Simulation summary

Calculations on tetragonal K₂SCl₄IBr in I4 with r2SCAN (remark: without LO-TO splitting) yield a highest-frequency Γ mode without LO–TO splitting of 332 cm⁻¹.
With r2SCAN, we obtain for Cs2SrMgBi2 in P-4m2 a formation energy from the elements of -0.75 eV per atom.
With PBEsol, we obtain for Y4Hf3ZrSb4 in C2/m a formation energy from the elements of -0.82 eV per atom.
Calculations on rhombohedral Hg₄Se₃Te in R3m with r2SCAN yield an average volume per atom of 31.0 Å^3/atom.
Calculations on O1-NiO2 in P-3m1 (-0.8% uniaxial strain along [1-100]) with HSE06+D3 yield a calculated energy band gap of 2.68 eV.
Calculations on orthorhombic SrLaFe in Cmcm with PBEsol yield an aggregate compressional wave velocity V_P of 2.697 km s⁻¹, a polycrystalline transverse sound velocity of 1.506 km s⁻¹ and a Debye temperature (elastic) of 158.2 K.
With HSE06, we obtain for Sc3GaC in P63/mmc (on the lattice of Sc3GaO) (remark: doubtful) a DOS near E_F (about ±0.2 eV) of 0.151 states/eV per atom.
Calculations on tetragonal SnMo₂CGe₂ in I4̄m2 with r2SCAN yield a C33 of 198.9 GPa, a C44 of 39.55 GPa and a Voigt-Reuss-Hill Poisson ratio ν_VRH of 0.416.
Calculations on D022 VPt₃ in I4/mmm (+1.5% [110] uniaxial strain) with HSE06 yield a calculated energy band gap of 0.00 eV.
With PET-MAD-S 1.6 (machine-learned potential), we obtain for ullmannite-type IrBiS an average volume per atom of 19.8 Å^3/atom.
With HSE06, we obtain for rhombohedral BaBi₂Te₄ in R3̄m a calculated minimum direct band gap of 1.002 eV.
Calculations on rhombohedral SrSb₂Sc₂O₇ in R32 with PBEsol (remark: without LO-TO splitting) yield a highest-frequency Γ mode without LO–TO splitting of 802 cm⁻¹.
In the lab, PbO2 (P42/mnm) shows a volume of 13.88 Å³/atom (diffraction). Calculations on pyrite-type lead dioxide with LDA yield an average volume per atom of 12.8 Å^3/atom.
With HSE06, we obtain for orthorhombic ZrRhPdAg in Pmmm a bulk modulus of 174 GPa.
With rVV10, we obtain for trigonal Sn₂Sc₂Se₅ in P3̄m1 a bulk modulus of 40 GPa.
Calculations on rhombohedral AuGePSe in R3m with WC (remark: doubtful: it includes the strain energy of another functional's geometry) yield a formation energy from the elements of 0.01 eV per atom.
Calculations on tetragonal NaZnBN₂ in I4̄m2 with PBEsol yield a highest zone-center phonon frequency of the computed cell of 1709 cm⁻¹.
In experiments on Na2O (Fm-3m), the bulk modulus is 55.6 GPa (synchrotron powder X-ray diffraction in a diamond anvil cell). Calculations on cubic sodium oxide (Na₂O) in Fm3̄m with PET-OMAD-S (machine-learned potential) yield a bulk modulus of 49 GPa.
With HSE06, we obtain for monoclinic SrBiS₂Cl in C2/m (constrained to the CaBiS₂Cl lattice) a calculated minimum direct band gap of 2.967 eV.
Experiment gives AlRu (Pm-3m) a shear modulus of 106 GPa (polycrystal, experimental column of Table 8) and a Young's modulus of 271 GPa (polycrystal, experimental column of Table 8). With PET-OMAD-S (machine-learned potential), we obtain for B2 AlRu in Pm-3m a VRH shear modulus G of 98.94 GPa, a VRH Young's modulus of 255.6 GPa, a C11 of 299.8 GPa, a C12 of 157.2 GPa, a C44 of 123.2 GPa and a highest zone-center phonon frequency of the computed cell of 340.0 cm⁻¹.
Calculations on orthorhombic TiRu₅ in Cmmm with r2SCAN+SOC yield an average volume per atom of 14.0 Å^3/atom.
Calculations on trigonal NaIrS₂ in P3̄m1 with WC yield a formation energy from the elements of -0.76 eV per atom.
Calculations on tetragonal Ba₂RuRhPb₂ in P4̄m2 with BEEF-vdW yield an average volume per atom of 31.0 Å^3/atom.
Calculations on B19 TiPd in Pmma (-1.2% (100) biaxial strain) with LDA yield a DOS near E_F (about ±0.2 eV) of 1.133 states/eV per atom, a ⟨v_F⟩ of 3.178 10⁵ m/s, an E(ε) − E(0) of 3.605 meV per atom and an average in-plane stress (tensile positive) of -3.296 GPa.